First-principles data

| Compound | Space group | System | Method | Remark | Volume [Å^3/atom] | experimental value |
|---|---|---|---|---|---|---|
| ScPb2TaO6 | No. 127 | - | HSE | - | 13 | - |
| PtNi4 | No. 139 | - | SevenNet-l3i5 (machine-learned potential) | - | 12 | - |
| PdAu2 | Cmcm | - | EAM (force field) | - | 16 | - |
| TiAg | No. 166 | - | GGA-PBEsol | - | 16 | TiAg (P4/mmm): volume = 17.17 Å³/atom (diffraction) |
| Ba4Zn6TlInSn8 | No. 121 | - | r²SCAN | - | 27 | - |
| LaAg2O4 | No. 88 | - | r²SCAN | - | 14 | - |
| Fe2Ni9As | No. 123 | at 7.5 gigapascals | LDA | - | 10 | - |
| HfMo5 | No. 65 | - | GGA-PBEsol | - | 16 | - |
| HNiS2 | No. 31 | - | rev-vdW-DF2 | - | 14 | - |
| Nb2Co3Zn2 | R-3m | spins alternating (10-10) planes | GGA-PBEsol | - | 14 | - |
| In3Ga4Sb3As4 | No. 160 | - | r²SCAN | - | 28 | - |
| Ba2TaO4 | I4/mmm | +1.6% uniaxial strain along [001] | r²SCAN | - | 16 | - |
| In2Al2PAs3 | Cmm2 | -1.5% biaxial strain in the (001) plane | r²SCAN | - | 24 | - |
| Eu2Co3RuSi4 | C222 | +2% uniaxial strain along [010] | PET-OMat-S (machine-learned potential) | - | 16 | - |
| HfTiSiGe | No. 11 | (001) in-plane biaxial strain of +1.6% | CHGNet 0.3.0 (machine-learned potential) | - | 17 | - |
| MgCu2SiSSe3 | No. 8 | (001) in-plane biaxial strain of -0.8% | HSE | - | 21 | - |
| RbCoGaF6 | No. 162 | - | GGA-PBEsol | - | 17 | - |
| HfTiSnS6 | No. 146 | - | rev-vdW-DF2 | - | 22 | - |
| Zr2CrRh | No. 65 | - | MACE-MPA-0 (machine-learned potential) | - | 17 | - |
| FrAgSnCl2F4 | No. 5 | - | PET-MAD-S 1.6 (machine-learned potential) | - | 25 | - |
| Ba2CdB2O6 | R-3m | - | r²SCAN | - | 14 | - |
| MgMnTeO6 | P312 | at 8 GPa | LDA | not the ground state | 10 | - |
| Al4GaNP4 | No. 44 | ε_[001] = -1%, uniaxial | GGA-PBEsol | - | 18 | - |
| FeNi2Ga | Fm-3m | spins parallel | optB86b-vdW | - | 12 | - |